First-principles data

| crystal | symmetry | case | experiment | functional | result |
|---|---|---|---|---|---|
| RuPdGe2 | Pmn21 | -0.75% biaxial strain in the (100) plane | - | PET-OMat-S (machine-learned potential) | energy relative to the unstrained cell 1.285 meV/atom; mean in-plane stress, positive in tension -1.713 GPa |
| CaCoSi2O6 | No. 15 | spins ferromagnetic | CaCoSi2O6 (C2/c): ordered moment 3.3 μB (for Co, neutron powder diffraction) | r²SCAN | largest spin moment on one atom 2.707 μB |
| Ba2ZrPbO6 | No. 123 | - | - | GGA-PBE | volume 15.7 Å³ per atom |
| HfSiC2 | P-4m2 | - | - | GGA-PBE | formation energy 0.02 eV per atom |